Computed values

monoclinic BiNb3O9 in P21/m; r²SCANh; calculated minimum direct band gap 3.34 eV; calculated E_g (with SOC) 3.28 eV; density ρ 6.32 g/cm3; decomposition energy ΔE_d (compound minus competing phases) 16 meV atom⁻¹
hexagonal Cs3Fe2F9 in P63/mmc; r²SCAN+U; calculated minimum direct band gap 3.97 eV; calculated E_g (with SOC) 3.97 eV
cubic Hg3ZnS4 in P-43m; hybrid DFT (HSE06); calculated minimum direct band gap 1.04 eV
orthorhombic Sr2BN2F in Pnma; DFT (r2SCAN); calculated minimum direct band gap 3.06 eV
orthorhombic CuAsSe in Pnma; hybrid DFT (HSE06); calculated minimum direct band gap 0.23 eV; calculated E_g (with SOC) 0.09 eV
monoclinic AgGeSiP3 in Cc; hybrid DFT (HSE06); calculated minimum direct band gap 0.88 eV; calculated E_g (with SOC) 0.55 eV
tetragonal Ag2CdSiTe4 in I-4; hybrid DFT (HSE06); calculated minimum direct band gap 1.47 eV; calculated E_g (with SOC) 1.22 eV
trigonal Al4V2O9 in P-3c1; r²SCANh; calculated minimum direct band gap 1.83 eV; density ρ 4.35 g/cm3; decomposition energy ΔE_d (compound minus competing phases) 36 meV atom⁻¹
γ-Fe2WO6; hybrid DFT (HSE06); calculated minimum direct band gap 2.97 eV; calculated E_g (with SOC) 2.94 eV
orthorhombic Bi2TiO5 in Cmc21; hybrid DFT (HSE06); calculated minimum direct band gap 3.90 eV; calculated E_g (with SOC) 3.60 eV; density ρ 7.07 g/cm3; decomposition energy ΔE_d (compound minus competing phases) -8 meV atom⁻¹
triclinic Li2Sn2Se3 in P-1; DFT (r2SCAN); calculated minimum direct band gap 1.51 eV
orthorhombic lithium cobalt arsenate (LiCoAsO4) in Pnma; hybrid DFT (HSE06); calculated minimum direct band gap 4.00 eV
Cu2SiTe3 in Cc; HSEsol; calculated minimum direct band gap 1.10 eV; density ρ 5.87 g/cm3; decomposition energy ΔE_d (compound minus competing phases) -5 meV atom⁻¹; vs experiment: Cu2SiTe3 (phase not stated): density = 5.47 g/cm³
MgOsO4 in Cmmm; hybrid DFT (HSE06); calculated minimum direct band gap 1.71 eV; calculated E_g (with SOC) 1.81 eV
MgAl2O4 spinel in Fd-3m; hybrid DFT (HSE06); calculated minimum direct band gap 7.19 eV
orthorhombic Cu2HgSiTe2Se2 in Fmm2; hybrid DFT (HSE06); calculated minimum direct band gap 0.86 eV; calculated E_g (with SOC) 0.59 eV
cubic double perovskite Ba2ScTaO6; hybrid DFT (HSE06); calculated minimum direct band gap 4.70 eV; vs experiment: band gap = 4.66 eV (powder, diffuse reflectance)
monoclinic Sn3SiO5 in Cc, no spin; DFT (r2SCAN); calculated minimum direct band gap 2.28 eV
orthorhombic silicon(II) sulfide (SiS) in Cmcm; hybrid DFT (HSE06); calculated minimum direct band gap 0.79 eV
orthorhombic indium orthovanadate (InVO4) in Cmcm; PBE0; calculated minimum direct band gap 5.60 eV; density ρ 4.67 g/cm3; decomposition energy ΔE_d (compound minus competing phases) -28 meV atom⁻¹; vs experiment: InVO4 (phase not stated): density = 4.61 g/cm³ (crystalline phase)
cubic potassium metatantalate; hybrid DFT (HSE06); calculated minimum direct band gap 4.24 eV; density ρ 7.03 g/cm3; decomposition energy ΔE_d (compound minus competing phases) -65 meV atom⁻¹; vs experiment: smallest direct gap = 4.15 eV (295 K, spectroscopic ellipsometry), density = 7.012 g/cm³ (cubic perovskite)
trigonal BaAg2MnV2O8 in P-3; HSE06+D3; calculated minimum direct band gap 3.56 eV; density ρ 5.58 g/cm3; decomposition energy ΔE_d (compound minus competing phases) 18 meV atom⁻¹
BaTa6O16 in Amm2; hybrid DFT (HSE06); calculated minimum direct band gap 4.49 eV; calculated E_g (with SOC) 3.75 eV; density ρ 8.17 g/cm3; decomposition energy ΔE_d (compound minus competing phases) 7 meV atom⁻¹
Sr2ThO4 in Pbam; hybrid DFT (HSE06); calculated minimum direct band gap 4.99 eV
NaI3O8 in P-4; DFT (r2SCAN); calculated minimum direct band gap 3.83 eV
monoclinic KCdI3 in C2/c; hybrid DFT (HSE06); calculated minimum direct band gap 3.57 eV; density ρ 3.62 g/cm3; decomposition energy ΔE_d (compound minus competing phases) 11 meV atom⁻¹
monoclinic Cu2MgSiSe3S in Cm; hybrid DFT (HSE06); calculated minimum direct band gap 2.27 eV; calculated E_g (with SOC) 2.23 eV
trigonal BiGeTe3 in P-31m; hybrid DFT (HSE06); calculated minimum direct band gap 0.77 eV; calculated E_g (with SOC) 0.10 eV
cubic aluminum monophosphide; HSE06+D3; calculated minimum direct band gap 4.45 eV; density ρ 2.42 g/cm3; decomposition energy ΔE_d (compound minus competing phases) -483 meV atom⁻¹; vs experiment: smallest direct gap = 3.6 eV (298 K, at zone centre), density = 2.4 g/cm³ (cubic, 300 K)
orthorhombic AlTaBr8 in Cmcm; hybrid DFT (HSE06); calculated minimum direct band gap 2.98 eV
hexagonal Mg2CdTeSe2 in P63mc; hybrid DFT (HSE06); calculated minimum direct band gap 1.88 eV; calculated E_g (with SOC) 1.58 eV
orthorhombic zinc tin nitride in Pna21; hybrid DFT (HSE06); calculated minimum direct band gap 1.33 eV